Calculations on GaPSeS3 (P21/c) with r2SCAN+rVV10 yield an electron effective mass for density of states calculations of 2.25 m_e, an electron effective mass in the lightest direction of 0.91 m_e, a maximum directional electron effective mass of 3.08 m_e, an interband spacing to the next-higher band at the electron band edge of 0.22 eV, a density of states effective mass of holes m_dh of 3.50 m_e and a smallest principal effective mass of holes of 0.65 m_e. Calculations on CI₂Y₂ (#166) with rev-vdW-DF2 yield a calculated density of 5.52 g/cm^3. Calculations on Ba₄O₁₀Pb₃ (#64) with r2SCAN (remark: without LO-TO splitting) yield a maximum zone-center phonon frequency (no LO-TO splitting) of 625 cm-1. With HSE06, we obtain for Li5NbSi2O9·H2O (P1) a computed electronic band gap of 4.2 eV. Calculations on ClHMg (#129) with rev-vdW-DF2 yield a magnetic moment per atom of 0.0 μB/atom. Calculations on Sc2HfSe4 (Cmmm) (wavelength: 633, thickness: 200) with PBEsol yield a minimum plasma energy over polarizations of 3.76 eV, an optical reflectance for 633 nm light of 26 %, a localised surface plasmon Q factor (−ε_1/ε_2) for 633 nm light of 0.00, a lightness index L* of 62, an a* value of -4 and a b* component in CIE L*a*b* color space of -4. Calculations on Br₃CsCu₂ (#63) with r2SCAN yield an average volume per atom of 29 Å³ per atom. In experiments on it, the volume is 29.52 Å³/atom (diffraction). Calculations on MAB phase AlB₂Mo₂ with r2SCAN yield a magnetic moment per atom of 0.0 μB/atom.